Calculated properties

Compound	Space group	System	Method	Remark	Result	experiment
wurtzite ZnO with Sn on 4.17% of the cation sites and compensating vacancies on 4.17% of the cation sites	-	stress-free, one quasi-random Zn44Sn2O48 cell	r²SCAN	not checked against measurements	lattice parameter a 3.266 angstrom; c-axis lattice constant 5.139 angstrom	-
wurtzite AlN containing 8.33 at.% lanthanum relative to total cations	-	(0001) thin film under 0% biaxial strain, one quasirandom Al44La4N48 supercell	DFT-LDA	not checked against measurements	lattice parameter a 3.162 angstrom; c-axis lattice constant 5.038 angstrom	-
zinc blende AlN with Ca on 16.7% of the cation sites and V on 8.33% of the cation sites	-	stress-free, one quasi-random Al36Ca8V4N48 cell	GGA-PBEsol	not checked against measurements	lattice parameter a 4.516 angstrom	-
wurtzite AlN co-doped with Ca (16.7% of cation sites) and Hf (16.7% of cation sites)	-	(0001) thin film under +1% biaxial strain, one quasirandom Al32Ca8Hf8N48 supercell	r2SCAN+rVV10	not checked against measurements	lattice parameter a 3.331 angstrom; c-axis lattice constant 5.086 angstrom	-
planar-constrained hexagonal h-AlN doped with Hf on 12.5% of cation sites and charge-balanced by 4.17% cation vacancies	-	stress-free, Al40Hf6N48 SQS supercell, one configuration	DFT-LDA	not checked against measurements	lattice parameter a 3.332 angstrom; c-axis lattice constant 4.193 angstrom	-
layered hexagonal (held flat) GaN with Mg on 16.7% of the cation sites and Ti on 16.7% of the cation sites	-	stress-free, one quasi-random Ga32Mg8Ti8N48 cell	GGA-PBEsol	not checked against measurements	lattice parameter a 3.385 angstrom; c-axis lattice constant 4.512 angstrom	-
wurtzite AlN co-doped with Sr (8.33% of cation sites) and Sn (8.33% of cation sites)	-	stress-free, Al40Sr4Sn4N48 SQS supercell, one configuration	GGA-PBEsol	not checked against measurements	lattice parameter a 3.212 angstrom; c-axis lattice constant 5.137 angstrom	-
zinc blende Al0.75Sc0.25N with Zr on 6.25% of the cation sites and compensating vacancies on 2.08% of the cation sites	-	stress-free, one quasi-random Al32Sc12Zr3N48 cell	r2SCAN+rVV10	not checked against measurements	lattice parameter a 4.536 angstrom	-
PdTe2	P-3m1	-	GGA-PBEsol	without dispersion, so weakly bound layers or chains may lie too far apart	lattice parameter a 4.041 angstrom; c lattice constant 5.068 angstrom	a = 4.03, c = 5.12 Å
Dy-doped zinc-blende AlN (33.3% of cations replaced)	-	stress-free, Al32Dy16N48 SQS supercell, one configuration	GGA-PBEsol	not checked against measurements	lattice parameter a 4.653 angstrom	-
polar orthorhombic (Pca21) ZrO2 with Al on 6.25% of the cation sites and F on 3.12% of the anion sites	-	stress-free, one quasi-random Zr30Al2O62F2 cell	r²SCAN	not checked against measurements	lattice parameter a 5.299 angstrom; b-axis length 5.053 angstrom; c-axis lattice constant 5.085 angstrom	-
180° wall between polar domains on the (10-10) plane of wurtzite Ga0.583Y0.417N	-	zigzag IDB* wall, 1 random configuration, cell size 216 sites	r2SCAN+rVV10	-	a_single-domain 3.461 angstrom; monodomain lattice parameter c 5.287 angstrom	-
wurtzite AlN with Mg on 16.7% of the cation sites and Ta on 8.33% of the cation sites	-	stress-free, one quasi-random Al36Mg8Ta4N48 cell	r²SCAN	not checked against measurements	lattice parameter a 3.184 angstrom; c-axis lattice constant 5.033 angstrom	-
polar orthorhombic (Pca21) Hf0.5Zr0.5O2 with Y on 6.25% of the cation sites, Ge on 3.12% of the cation sites and compensating vacancies on 1.56% of the O sites	-	stress-free, one quasi-random Zr15Hf14Y2GeO63 cell	r2SCAN+rVV10	not checked against measurements	lattice parameter a 5.253 angstrom; b-axis length 5.058 angstrom; c-axis lattice constant 5.088 angstrom	-
wurtzite Al0.67Sc0.33N co-doped with Zn (8.33% of cation sites) and Si (8.33% of cation sites)	-	stress-free, Al24Sc16Si4Zn4N48 SQS supercell, one configuration	HSE	not checked against measurements	lattice parameter a 3.258 angstrom; c-axis lattice constant 5.022 angstrom	-
NaCl-type AlN with Ga substituting 50% of the cations	-	stress-free, Al24Ga24N48 SQS supercell, one configuration	GGA-PBEsol	-	lattice parameter a 4.137 angstrom	-